Computed values

tetragonal HfVO4 (I-4m2), initial symmetry I-4m2 / DFT-LDA / ΔEf -3.29 eV per atom
tetragonal Th3Ge2 (P4/mbm), (001)-plane biaxial strain: -2.25% / PET-OMat-S (machine-learned potential) / energy relative to the unstrained structure 12.95 meV per atom / average of the two in-plane principal stresses (tension taken as positive) -3.448 GPa
ZrSe2, two-dimensional crystal, lattice parameters set to ZrS2 values / LDA (VWN) / average DOS within approximately ±0.2 eV of the Fermi level 0.163 states/eV per atom
rhombohedral CdZrO3 (R3c), uniaxially strained by +1.5% along [1-100] / DFT (PBE) / calculated Eg (direct) 2.619 eV
monoclinic CoPtPdNi (Pm), (001)-plane biaxial strain: -1% / PET-OMat-S (machine-learned potential) / energy relative to the unstrained structure 2.044 meV per atom / average of the two in-plane principal stresses (tension taken as positive) -2.515 GPa
cubic perovskite MgTiO3 / PBE0 / calculated band gap Eg 3.81 eV [experiment: MgTiO3 (R-3): band gap 3.7 eV (298 K)]
tetragonal ordered MgHf0.5Zr0.5O3 (P4/mmm) / DFT (PBEsol) / ΔEf -2.66 eV per atom
trigonal NaLiSO (P3m1) / DFT (PBE) / effective mass of electrons 0.56 m₀
rhombohedral InGaZnO4 (R3m), (0001)-plane biaxial strain: +1.2% / DFT (PBEsol) / calculated Eg (direct) 1.140 eV [experiment: unstrained InGaZnO4 (R-3m): band gap 3.5 eV (single crystal)]
trigonal ordered Hg0.5Zn0.5S (P3m1), (0001)-plane biaxial strain: +0.8% / Stillinger-Weber (force field) / mean atomic volume 22.5 Å^3/atom
tetragonal ordered Ba0.5Ca0.5NbO3 (P4/mmm) / SevenNet-l3i5 (machine-learned potential) / minimum optical phonon frequency ω_min at the Γ point (imaginary modes negative) -99.12 1/cm
trigonal ordered GaSe0.75S0.25 (P3m1), uniaxially strained by +1% along [1-100] / PBE+D3(BJ) / hole effective mass (harmonic mean over directions) 0.237 m₀ / energy relative to the unstrained structure 0.549 meV per atom / uniaxial normal stress (compression negative) 0.850 GPa
rhombohedral MoReS4 (R3m), pressure: 3 GPa / revTPSS / average DOS within approximately ±0.2 eV of the Fermi level 0.667 states/eV per atom
rhombohedral ZrTaCSi (R3m) / MACE-MPA-0 (machine-learned potential) / ΔEf -0.57 eV per atom
rhombohedral ordered Si0.5Sn0.5 (R3m), under +5.4% shear between [1-100] and [11-20] / PET-OMat-S (machine-learned potential) / energy relative to the unstrained structure 7.977 meV per atom / τ 1.706 GPa
trigonal ZrMoN2 (P-3m1) / PET-OMAD-S (machine-learned potential) / ΔEf -1.02 eV per atom
AlB2-type YB2 (P6/mmm) / WC / average DOS within approximately ±0.2 eV of the Fermi level 0.328 states/eV per atom / Fermi-surface average of vF 6.009 10⁵ m/s
orthorhombic ordered Ge0.25Si0.75O2 (Immm) / WC / effective mass of electrons 0.42 m₀
cubic WO3 / DFT (PBEsol) (remark: doubtful) / hole effective mass (harmonic mean over directions) 1.691 m₀
orthorhombic Lu4Ni13B4 (Cmmm) / DFT (PBE) / lattice parameter a 11.82 Å / lattice parameter b 12.07 Å / lattice parameter c 3.838 Å
dhcp Co / r2SCAN meta-GGA / net magnetic moment μ 1.77 Bohr magnetons per atom [experiment: Co (phase not stated): saturation moment per atom 1.72 μB (at absolute zero)]
Sn2Si2SO7 (Cm) / PBE0@PBE / calculated band gap Eg 3.01 eV
monoclinic Co4NiSi10 (C2/m) / r2SCAN meta-GGA / ΔEf -0.43 eV per atom
cubic K2PbF6 (Fm-3m) / DFT-LDA / mean atomic volume 15.6 Å^3/atom
rhombohedral B2NP (R3m), (0001)-plane biaxial strain: -1.5% / PET-OMAD-S (machine-learned potential) / mean atomic volume 8.5 Å^3/atom
rhombohedral ordered CdS0.2Se0.4Te0.4 (R3m), uniaxially strained by -1% along [0001] / SevenNet-0 (machine-learned potential) / mean atomic volume 31.5 Å^3/atom
trigonal RuS2 (P-3m1) / r2SCAN meta-GGA / average DOS within approximately ±0.2 eV of the Fermi level 0.765 states/eV per atom / Fermi-surface average of vF 2.724 10⁵ m/s / spin polarization near the Fermi level -49.84 % / largest on-site spin moment 0.935 μB
rhombohedral Ta3Ti2C3Si2 (R3m) / DFT (PBEsol) / average DOS within approximately ±0.2 eV of the Fermi level 0.574 states/eV per atom
rhombohedral ordered ZnS0.5Te0.5 (R3m), uniaxially strained by +1.5% along [0001] / DFT (PBE) / minimum optical phonon frequency ω_min at the Γ point (imaginary modes negative) 54.46 1/cm
L12 Fe3Ga (Pm-3m) / r2SCAN meta-GGA / average DOS within approximately ±0.2 eV of the Fermi level 0.361 states/eV per atom / Fermi-surface average of vF 3.612 10⁵ m/s / spin polarization near the Fermi level -49.39 % / largest on-site spin moment 2.547 μB [experiment: Fe3Ga (Fm-3m): ordered moment 1.7 μB (for Fe)]
Tl9Sb2AsS9 (P3m1), +2% biaxial strain in the (11-20) plane / DFT (PBE) / lattice parameter a 9.949 Å / lattice parameter c 7.701 Å / crystal density 6.257 g cm⁻³ / average nearest-neighbor distance ⟨dNN⟩ 2.676 Å / minimum first-shell distance around As 2.287 Å / longest As–X distance (X = first-shell neighbor) 2.293 Å
beta-Mn2V2O7, uniaxially strained by -1.2% along [010] / DFT (PBE) / lattice parameter a 6.429 Å / lattice parameter b 8.673 Å / lattice parameter c 5.088 Å / crystal density 3.873 g cm⁻³ / average nearest-neighbor distance ⟨dNN⟩ 1.810 Å / minimum first-shell distance around V 1.740 Å [experiment: Mn2V2O7 (C2/m): a = 6.71, b = 8.726, c = 4.97 Å (on the paper's own axes); unstrained Mn2V2O7 (thortveitite type, C2/m): density 3.8 g/cm³ (X-ray)]